First-principles data

As measured, O2Zr (baddeleyite, P21/c) has a formation enthalpy of -1100.6 kJ/mol (298 K). We ran revPBE on O₂Zr (space group P4₂/nmc) and found that its formation energy is -3.24 eV per atom.

We ran PBE+U on Mn2Bi2Pb4O13 (space group Imm2) and found that its magnetic moment is 0.29 μB per atom.

We ran MACE-MPA-0 (machine-learned potential) on Ba3RhSbO7 (space group I4mm) and found that its bulk modulus is 97 GPa.

When CHfNNb (space group R3m) (uniaxially strained by -1.5% along [11̄00]) is calculated with DFT-LDA, the density of states within about 0.2 eV of the Fermi level is 0.315 states/eV per atom, the mean Fermi velocity is 6.969 10⁵ m/s, the energy relative to the unstrained cell is 3.721 meV/atom and the uniaxial stress, positive in tension is -7.023 GPa.

In the lab, AlO3Sc (perovskite, Pnma) shows a density of 4.28 g/cm³. When AlO₃Sc (space group R3c) is calculated with GGA-PBE, the lattice constant a is 5.111 Å, the lattice constant c is 13.32 Å, the density is 3.963 g/cm³ and the mean distance to the nearest neighbour is 1.928 Å.

When TiWO5 (space group I4mm) (at 6 GPa) is calculated with GGA-PBE, the change in volume is -4.458 %.

We ran PET-OMat-S+D3(BJ) (machine-learned potential) on 1T-HfSe₂ (uniaxially strained by -1% along [112̄0]) and found that its energy relative to the unstrained cell is 0.826 meV/atom and its uniaxial stress, positive in tension is -1.111 GPa.

We ran GGA-PBEsol on Co₆NiPt (space group P6̄m2) (ε = +1.6% along [0001], all other strain components zero) and found that its magnetic moment is 1.37 μB per atom.

We ran GW (G₀W₀@PBEsol) on Cs₂Se (space group P6₃/mmc) (at 0.5 GPa) and found that its calculated band gap is 3.29 eV.

We ran SevenNet-0 (machine-learned potential) on BaO₃S (space group P2₁/m) and found that its lowest optical phonon at the zone centre (negative if imaginary) is 63.77 cm⁻¹.

We ran DFT-LDA on Hg₃S₂Se₂Zn (space group Cm) (remark: doubtful: it includes the strain energy of another functional's geometry) and found that its formation energy is -0.34 eV per atom.

When HfTiSe4 (space group R-3m) (at 6 GPa) is calculated with PET-MAD-S 1.6 (machine-learned potential), the volume is 19.5 Å³ per atom.

We ran PW91 on Hg3Zn5S8 (space group P3m1) and found that its hole mass (harmonic mean over directions) is 0.318 m_e.

Experimentally, unstrained GeO2 (rutile, P42/mnm) has a band gap of 4.68 eV (10 K, optical absorption). We ran HSE06@PBE on rutile GeO₂ (space group P4₂/mnm) ((001) in-plane biaxial strain of +1.5%) and found that its calculated band gap is 2.85 eV.

When NbTaW2 (space group Cmm2) is calculated with WC, the density of states within about 0.2 eV of the Fermi level is 0.644 states/eV per atom and the mean Fermi velocity is 5.958 10⁵ m/s.

We ran GGA-PBE on Co₂Nb₃Rh₃ (space group Pbam) and found that its largest spin moment on one atom is 0.310 μB.

We ran GGA-PBEsol on a 2D slab of Hf₃Se₈Ta and found that its formation energy is -1.16 eV per atom.

When EuS₂Zn (space group R3̄m) is calculated with GGA-PBE, the formation energy is -1.22 eV per atom.

We ran GGA-PBEsol on Hg₂S₂SeZn (space group I4̄m2) (remark: doubtful) and found that its elastic constant C44 is 22.77 GPa, its Poisson's ratio (Hill average) is 0.372, its longitudinal speed of sound in a polycrystal is 3.505 km/s, its transverse speed of sound in a polycrystal is 1.581 km/s and its elastic Debye temperature is 183.3 K.

When Sr2CuAsO6 (space group Fm-3m) is calculated with GGA-PBE, the density of states within about 0.2 eV of the Fermi level is 0.522 states/eV per atom.

As measured, unstrained BaO3Zr (cubic perovskite, Pm-3m) has a band gap of 5.3 eV. We ran GW (G₀W₀@LDA) on cubic BaO₃Zr ((110) plane strained biaxially by +2%, remaining dimensions unchanged) and found that its calculated band gap is 4.63 eV.

Experiment gives unstrained CSi (8-layer polytype, P63mc) a volume of 10.34 Å³/atom (diffraction). When 8H-CSi (uniaxially strained by -3% along [0001]) is calculated with r²SCAN, the volume is 10.1 Å³ per atom.

We ran SevenNet-l3i5 (machine-learned potential) on In₃O₆Sc (space group R3) and found that its formation energy is -2.04 eV per atom.

When Pb2GeSn (space group P3m1) is calculated with GGA-PBEsol, the density of states within about 0.2 eV of the Fermi level is 0.577 states/eV per atom and the mean Fermi velocity is 7.397 10⁵ m/s.

When GaInTe₂ (space group P6̄m2) is calculated with r²SCAN (remark: doubtful: it includes the strain energy of another functional's geometry), the formation energy is -0.43 eV per atom.

We ran EAM (force field) on Ag4CuAl5 (space group P-6m2) (-2.25% uniaxial strain along [0001]) (remark: doubtful: it relaxed to a cell whose proportions differ from the given one's by over 8%) and found that its energy relative to the unstrained cell is 3.128 meV/atom and its uniaxial stress, positive in tension is -2.756 GPa.

We ran WC on LaLuO₃ (space group P3m1) and found that its volume is 14.3 Å³ per atom.

Experimentally, Rh (Fm-3m) has a volume of 13.75 Å³/atom (diffraction). We ran MS2 on Rh and found that its volume is 13.5 Å³ per atom.

We ran r²SCAN on Mg₆O₇Zn (space group R3̄m) and found that its volume is 9.4 Å³ per atom.

We ran DFT-LDA on a sheet of Ti4S4Te3Se and found that its work function is 5.00 eV.

As measured, Al2O3 (R-3c) at ambient pressure has a volume of 8.50 Å³/atom (diffraction). We ran GGA-PBE on corundum (Al₂O₃) (at 10 GPa) and found that its volume is 8.4 Å³ per atom.

We ran GGA-PBEsol on L21 Co₂GeZn and found that its volume is 11.3 Å³ per atom.